C18H14N2O4 (P-1): theory against experiment

Volume
- calculated, r²SCAN+rVV10: 9.08 Å³/atom
- lab: 9.52 Å³/atom (100 K, diffraction)